Task: estimate the PBEsol result for the molybdenum thallium telluride Mo3TlTe3 (space group P63/m) (ε_[0001] = -0.8%, uniaxial).
Answer: a 9.451 angstrom, unit-cell edge length c 4.525 angstrom, crystal density 8.303 g cm⁻³, mean nearest-neighbour distance 2.840 angstrom, shortest Te–neighbor distance in the first coordination shell 2.811 angstrom and maximum distance from Te to its first-shell neighbors 2.844 angstrom
In the lab, unstrained Mo3TlTe3 (P63/m) shows a = 9.441 Å.

Q: What does PBE give for the manganese nickel arsenide MnNiAs2 (space group P-3m1) (remark: not the ground state)?
A: The a is 3.573 angstrom, the unit-cell edge length c is 5.410 angstrom, the crystal density is 7.313 g cm⁻³, the mean nearest-neighbour distance is 2.453 angstrom, the shortest Ni–neighbor distance in the first coordination shell is 2.438 angstrom and the maximum distance from Ni to its first-shell neighbors is 2.705 angstrom.

Q: What does rev-vdW-DF2 give for BaSn3O4 (space group Cm) (at 2 GPa)?
A: The a is 5.166 angstrom, the lattice parameter b is 4.836 angstrom, the unit-cell edge length c is 11.34 angstrom, the crystal density is 6.537 g cm⁻³, the mean nearest-neighbour distance is 2.191 angstrom and the ⟨d_NN⟩ (Ba site, 4-fold coordination) is 2.582 angstrom.

Q: What does PBE give for the lithium tantalum niobium oxide Li2TaNbO6 (space group P4/m) (under 10 GPa pressure)?
A: The a is 5.296 angstrom, the unit-cell edge length c is 3.887 angstrom, the crystal density is 5.845 g cm⁻³, the mean nearest-neighbour distance is 2.027 angstrom, the shortest Ta–neighbor distance in the first coordination shell is 1.943 angstrom and the maximum distance from Ta to its first-shell neighbors is 1.971 angstrom.

Task: estimate the r2SCAN result for Sr2CaRu3O9 (space group P4/mmm).
Answer: a 3.927 angstrom, unit-cell edge length c 11.74 angstrom, crystal density 6.077 g cm⁻³ and mean nearest-neighbour distance 2.117 angstrom

Q: What does PBE give for the lead hafnium tin oxide Pb2HfSnO6 (space group P4/mmm) (under 2.5 GPa pressure)?
A: The a is 4.134 angstrom, the unit-cell edge length c is 8.191 angstrom, the crystal density is 9.578 g cm⁻³, the mean nearest-neighbour distance is 2.219 angstrom, the shortest O–neighbor distance in the first coordination shell is 2.025 angstrom and the maximum distance from O to its first-shell neighbors is 2.071 angstrom.

Q: What does PBEsol give for a nanosheet of cadmium nickel bromide CdNi2Br6 (uniaxially strained in-plane by -1%, normal to a shortest lattice vector)?
A: The a is 3.711 angstrom, the lattice parameter b is 19.32 angstrom, the mean nearest-neighbour distance is 2.527 angstrom, the thickness between the outermost atoms is 3.083 angstrom, the shortest Br–neighbor distance in the first coordination shell is 2.477 angstrom and the maximum distance from Br to its first-shell neighbors is 2.743 angstrom.

Task: estimate the PBE result for anatase HfO2.
Answer: a 4.005 angstrom, unit-cell edge length c 10.58 angstrom, crystal density 8.238 g cm⁻³ and mean nearest-neighbour distance 2.066 angstrom
Experiment gives HfO2 (tetragonal, P42/nmc) a density of 10 g/cm³ (high-temperature form).

Task: estimate the PBE result for cubic Co3O4 (under 1.5 GPa pressure).
Answer: a 8.075 angstrom, crystal density 6.075 g cm⁻³, mean nearest-neighbour distance 1.923 angstrom, shortest Co–neighbor distance in the first coordination shell 1.923 angstrom, maximum distance from Co to its first-shell neighbors 1.924 angstrom and volume change -0.704 %
When Co3O4 (H1_1 (spinel type), Fd-3m) at ambient pressure is measured, a = 8.09 Å (diffraction). When Co3O4 (spinel, Fd-3m) at ambient pressure is measured, the density is 6.11 g/cm³ (X-ray density).

Task: estimate the PBE+U result for the lithium iron chromium oxide Li2FeCr3O8 (space group Cc).
Answer: a 5.869 angstrom, lattice parameter b 10.16 angstrom, unit-cell edge length c 9.534 angstrom and interaxial angle β in the conventional cell 90.70 degrees

Q: What does PBE give for the gold lead phosphide Au2PbP2 (space group Cmcm)?
A: The a is 3.317 angstrom, the lattice parameter b is 11.53 angstrom, the unit-cell edge length c is 11.33 angstrom, the crystal density is 10.16 g cm⁻³, the mean nearest-neighbour distance is 2.424 angstrom and the shortest P–neighbor distance in the first coordination shell is 2.234 angstrom.
Experiment gives it a = 3.236, b = 11.371, c = 11.218 Å (diffraction, on the paper's own axes).

Q: What does PBEsol give for intermetallic TaWCo6 (space group P-6m2) (ε_[0001] = -3%, uniaxial)?
A: The a is 5.110 angstrom, the unit-cell edge length c is 3.944 angstrom, the crystal density is 13.38 g cm⁻³, the mean nearest-neighbour distance is 2.438 angstrom, the shortest W–neighbor distance in the first coordination shell is 2.494 angstrom and the maximum distance from W to its first-shell neighbors is 2.556 angstrom.

Q: What does r2SCAN give for the indium gallium aluminum nitride InGa3Al2N6 (space group Cm) ((001)-plane biaxial strain: -1%)?
A: The a is 16.64 angstrom, the lattice parameter b is 3.175 angstrom, the unit-cell edge length c is 5.238 angstrom, the crystal density is 5.544 g cm⁻³, the mean nearest-neighbour distance is 1.917 angstrom and the shortest Ga–neighbor distance in the first coordination shell is 1.892 angstrom.

Task: estimate the PBE+D3(BJ) result for BiSbNb2Cl16 (space group C2) (ε_[010] = +3%, uniaxial).
Answer: a 12.32 angstrom, lattice parameter b 15.49 angstrom, unit-cell edge length c 7.326 angstrom, crystal density 3.104 g cm⁻³, mean nearest-neighbour distance 2.385 angstrom and shortest Sb–neighbor distance in the first coordination shell 2.378 angstrom

Q: What does r²SCAN+D3(BJ) give for GaIn3Se2S2 (space group R3m)?
A: The a is 3.869 angstrom, the unit-cell edge length c is 49.23 angstrom, the crystal density is 4.966 g cm⁻³, the mean nearest-neighbour distance is 2.540 angstrom, the shortest Ga–neighbor distance in the first coordination shell is 2.424 angstrom and the maximum distance from Ga to its first-shell neighbors is 2.621 angstrom.

Task: estimate the PBE result for Cs2Ge2Br3I3 (space group Pmmm).
Answer: a 5.613 angstrom, lattice parameter b 5.869 angstrom, unit-cell edge length c 12.03 angstrom, crystal density 4.322 g cm⁻³, mean nearest-neighbour distance 3.110 angstrom and shortest Br–neighbor distance in the first coordination shell 2.807 angstrom

Task: estimate the PBEsol result for the magnesium tin oxide MgSnO3 (space group R32).
Answer: a 5.256 angstrom, unit-cell edge length c 14.19 angstrom, crystal density 5.607 g cm⁻³, mean nearest-neighbour distance 2.046 angstrom, shortest O–neighbor distance in the first coordination shell 2.039 angstrom and maximum distance from O to its first-shell neighbors 2.200 angstrom

Task: estimate the PBEsol result for PtPdGeSi (space group Pm).
Answer: a 5.689 angstrom, lattice parameter b 3.564 angstrom, unit-cell edge length c 6.073 angstrom, crystal density 10.85 g cm⁻³, mean nearest-neighbour distance 2.460 angstrom and interaxial angle β in the conventional cell 90.00 degrees

Q: What does PBEsol give for WMo (space group Cmmm) (-1.5% biaxial strain in the (001) plane)?
A: The a is 3.092 angstrom, the lattice parameter b is 4.379 angstrom, the unit-cell edge length c is 4.507 angstrom, the crystal density is 15.23 g cm⁻³, the mean nearest-neighbour distance is 2.680 angstrom and the shortest Mo–neighbor distance in the first coordination shell is 2.680 angstrom.

Q: What does PBEsol give for Rh (space group P63/mmc)?
A: The a is 2.676 angstrom, the unit-cell edge length c is 8.727 angstrom, the crystal density is 12.63 g cm⁻³ and the mean nearest-neighbour distance is 2.673 angstrom.
In the lab, Rh (Fm-3m) shows a density of 12500 kg/m³ (293 K).

Q: What does PBE+D3(BJ) give for the tungsten molybdenum oxide WMoO4 (space group P-6m2)?
A: The a is 2.817 angstrom, the unit-cell edge length c is 10.00 angstrom, the crystal density is 8.307 g cm⁻³, the mean nearest-neighbour distance is 2.039 angstrom, the shortest O–neighbor distance in the first coordination shell is 2.034 angstrom and the maximum distance from O to its first-shell neighbors is 2.043 angstrom.

Task: estimate the PBEsol result for the lead tin titanium oxide Pb2SnTiO6 (space group P4/mmm) (under 3 GPa pressure).
Answer: a 3.988 angstrom, unit-cell edge length c 7.925 angstrom, crystal density 8.920 g cm⁻³, mean nearest-neighbour distance 2.121 angstrom, shortest Sn–neighbor distance in the first coordination shell 1.994 angstrom and maximum distance from Sn to its first-shell neighbors 2.055 angstrom

Q: What does PBE give for C54-TiSi2?
A: The a is 4.808 angstrom, the lattice parameter b is 8.271 angstrom, the unit-cell edge length c is 8.559 angstrom, the crystal density is 4.061 g cm⁻³, the mean nearest-neighbour distance is 2.542 angstrom and the shortest Ti–neighbor distance in the first coordination shell is 2.557 angstrom.
Measurements on it find a = 4.8, b = 8.27, c = 8.55 Å (quoted from Rosenkranz and Frommeyer, on the paper's own axes) and a density of 4.12 g/cm³ (X-ray density).

Task: estimate the r2SCAN result for the zirconium tantalum niobium nitride ZrTaNb4N6 (space group C2/m) ((100)-plane biaxial strain: +2%).
Answer: a 16.02 angstrom, lattice parameter b 3.194 angstrom, unit-cell edge length c 5.544 angstrom, crystal density 8.994 g cm⁻³, mean nearest-neighbour distance 2.209 angstrom and shortest Zr–neighbor distance in the first coordination shell 2.189 angstrom